Computed values

## 3R-tantalum disulfide, P = 2 GPa
r2SCAN+D3(BJ) results
lattice constant a: 3.301 Å
unit-cell parameter c: 17.80 Å
ρ: 7.268 g/cm³
mean nearest-neighbour distance: 2.458 Å
min. Ta–1NN distance: 2.457 Å
maximum first-shell bond length around tantalum: 2.461 Å
experiment: TaS2 (3-layer polytype, R3m) at ambient pressure: a = 3.32, c = 17.94 Å (powder X-ray diffraction); TaS2 (hexagonal) at ambient pressure: density 6.86 g/cm³ (298 K)

## tetragonal SnMnIn2Te4 (space group I-42m), -0.8% isotropic strain within the (001) plane
DFT (PBEsol) results
lattice constant a: 8.208 Å
unit-cell parameter c: 6.853 Å
ρ: 6.572 g/cm³
mean nearest-neighbour distance: 2.897 Å
min. Mn–1NN distance: 2.710 Å
maximum first-shell bond length around manganese: 2.710 Å

## rhombohedral Ni6Nb7 (space group R-3m), +2% isotropic strain within the (0001) plane
DFT (PBE) results
lattice constant a: 5.026 Å
unit-cell parameter c: 26.52 Å
ρ: 8.609 g/cm³
mean nearest-neighbour distance: 2.572 Å
min. Nb–1NN distance: 2.551 Å
maximum first-shell bond length around niobium: 3.196 Å

## orthorhombic Al2NiRu (space group Cmmm), +2% [100] uniaxial strain
DFT (PBEsol) results
lattice constant a: 5.853 Å
unit-cell parameter b: 11.51 Å
unit-cell parameter c: 3.005 Å
ρ: 7.015 g/cm³
mean nearest-neighbour distance: 2.515 Å
min. Ni–1NN distance: 2.515 Å

## trigonal Ta3Ti3C4Si2 (space group P3m1), +0.8% isotropic strain within the (0001) plane
DFT (PBE) results
lattice constant a: 3.153 Å
unit-cell parameter c: 17.66 Å
ρ: 8.636 g/cm³
mean nearest-neighbour distance: 2.249 Å
min. Ta–1NN distance: 2.175 Å
maximum first-shell bond length around tantalum: 2.245 Å

## orthorhombic ZnSiN2 (space group Pna21), -3% uniaxial strain along [010]
DFT (PBEsol) results
lattice constant a: 5.293 Å
unit-cell parameter b: 6.054 Å
unit-cell parameter c: 5.057 Å
ρ: 4.980 g/cm³
mean nearest-neighbour distance: 1.803 Å
min. N–1NN distance: 1.733 Å
experiment: ZnSiN2 (Pna21): a = 5.246, b = 6.28, c = 5.022 Å (powder XRD, on the paper's own axes)

## triclinic SnAgF6 (space group P-1)
DFT (PBEsol) results
lattice constant a: 5.215 Å
unit-cell parameter b: 5.299 Å
unit-cell parameter c: 5.678 Å
ρ: 4.707 g/cm³
mean nearest-neighbour distance: 2.002 Å
experiment: a = 5.204, b = 5.253, c = 5.632 Å (powder, on the paper's own axes)

## BaMnSb2 (space group I4/mmm)
DFT (PBEsol) results
lattice constant a: 4.384 Å
unit-cell parameter c: 24.11 Å
ρ: 6.247 g/cm³
mean nearest-neighbour distance: 3.001 Å
min. Ba–1NN distance: 3.534 Å
maximum first-shell bond length around barium: 3.925 Å
experiment: a = 4.53, c = 24.34 Å (D023)

## Ni7Au (space group P4/mmm), -1.5% biaxial strain in the (001) plane
DFT (PBE) results
lattice constant a: 5.081 Å
unit-cell parameter c: 3.621 Å
ρ: 10.80 g/cm³
mean nearest-neighbour distance: 2.478 Å
min. Ni–1NN distance: 2.427 Å
maximum first-shell bond length around nickel: 2.654 Å

## V2Ir2O7 (space group Fd-3m)
PBE+U results
lattice constant a: 9.791 Å

## ZrCo6Ge3Si3 (space group P-6m2)
DFT (PBEsol) results
lattice constant a: 4.919 Å
unit-cell parameter c: 7.609 Å
ρ: 7.781 g/cm³
mean nearest-neighbour distance: 2.378 Å
min. Co–1NN distance: 2.339 Å
maximum first-shell bond length around cobalt: 2.550 Å

## trigonal CuAlO2 (copper aluminum oxide) (space group P3m1)
DFT (PBE) results
lattice constant a: 3.077 Å
unit-cell parameter c: 5.582 Å
ρ: 4.445 g/cm³
mean nearest-neighbour distance: 1.838 Å
minimum Cu–neighbor distance d_min: 2.059 Å
experiment: CuAlO2 (rhombohedral, R-3m): density 5.104 g/cm³ (X-ray)

## CuO (space group P42/mmc), at 2 GPa
DFT (PBE) results
lattice constant a: 2.939 Å
unit-cell parameter c: 5.173 Å
ρ: 5.912 g/cm³
mean nearest-neighbour distance: 1.958 Å
min. O–1NN distance: 1.958 Å
maximum first-shell bond length around oxygen: 1.958 Å
experiment: CuO (monoclinic, C2/c) at ambient pressure: density 6.4 g/cm³ (298 K)

## CoPd2Au2Cu (space group Pm), -2% biaxial strain in the (001) plane
DFT (PBE) results
lattice constant a: 4.819 Å
unit-cell parameter b: 2.739 Å
unit-cell parameter c: 6.745 Å
ρ: 13.60 g/cm³
mean nearest-neighbour distance: 2.636 Å
min. Pd–1NN distance: 2.580 Å

## tetragonal Cd2CuMn (space group P4/mmm)
DFT (PBE) results
lattice constant a: 3.096 Å
unit-cell parameter c: 7.195 Å
ρ: 8.269 g/cm³
mean nearest-neighbour distance: 2.804 Å
min. Mn–1NN distance: 2.893 Å
maximum first-shell bond length around manganese: 3.096 Å

## LiAuTaCl6 (space group R3)
rev-vdW-DF2 results
lattice constant a: 6.422 Å
unit-cell parameter c: 17.42 Å
ρ: 4.784 g/cm³
mean nearest-neighbour distance: 2.428 Å

## trigonal In9ScLa2 (space group P-3m1), +2% isotropic strain within the (0001) plane
DFT (PBEsol) results
lattice constant a: 6.683 Å
unit-cell parameter c: 7.892 Å
ρ: 7.377 g/cm³
mean nearest-neighbour distance: 3.193 Å
min. In–1NN distance: 3.156 Å
maximum first-shell bond length around indium: 3.429 Å

## orthorhombic SnGe2O6 (space group C222), P = 2.5 GPa
r2SCAN meta-GGA results
lattice constant a: 5.439 Å
unit-cell parameter b: 9.588 Å
unit-cell parameter c: 6.133 Å
ρ: 3.738 g/cm³
mean nearest-neighbour distance: 1.745 Å
average nearest-neighbor distance at the 4-coordinate Ge site: 1.723 Å

## orthorhombic ordered Ga0.75Al0.25P (space group Pmm2)
DFT (PBEsol) results
lattice constant a: 3.852 Å
unit-cell parameter b: 7.709 Å
unit-cell parameter c: 5.441 Å
ρ: 3.700 g/cm³
mean nearest-neighbour distance: 2.357 Å

## tetragonal TiHfPb2O6 (space group P4/mmm)
r2SCAN meta-GGA results
lattice constant a: 4.055 Å
unit-cell parameter c: 8.022 Å
ρ: 9.274 g/cm³
mean nearest-neighbour distance: 2.144 Å
min. Ti–1NN distance: 1.913 Å
maximum first-shell bond length around titanium: 2.028 Å

## orthorhombic BiSeI (bismuth selenoiodide) (space group Pnma), -0.8% [010] uniaxial strain
PBE+D3(BJ) results
lattice constant a: 8.664 Å
unit-cell parameter b: 4.175 Å
unit-cell parameter c: 10.56 Å
ρ: 7.215 g/cm³
mean nearest-neighbour distance: 2.920 Å
min. Bi–1NN distance: 2.756 Å
experiment: BiSeI (Pnma): a = 8.697, b = 4.221, c = 10.574 Å (293 K, diffraction, on the paper's own axes); unstrained BiSeI (Pnma): density 7.16 g/cm³ (298 K, X-ray)

## monoclinic ordered Zr0.25Ti0.75O2 (space group Cm), +2.4% isotropic strain within the (100) plane
DFT (PBE) results
lattice constant a: 12.32 Å
unit-cell parameter b: 3.915 Å
unit-cell parameter c: 6.905 Å
ρ: 3.801 g/cm³
mean nearest-neighbour distance: 1.894 Å
min. O–1NN distance: 1.784 Å

## trigonal Mn2PCl (space group P3m1), spin-polarized, FM
DFT (PBEsol) results
lattice constant a: 3.153 Å
unit-cell parameter c: 7.501 Å
ρ: 4.533 g/cm³
mean nearest-neighbour distance: 2.254 Å

## monoclinic NbHf3C2N2 (space group Cm), -1.5% [001] uniaxial strain
DFT (PBE) results
lattice constant a: 10.75 Å
unit-cell parameter b: 3.230 Å
unit-cell parameter c: 5.494 Å
ρ: 12.02 g/cm³
mean nearest-neighbour distance: 2.239 Å
min. Nb–1NN distance: 2.198 Å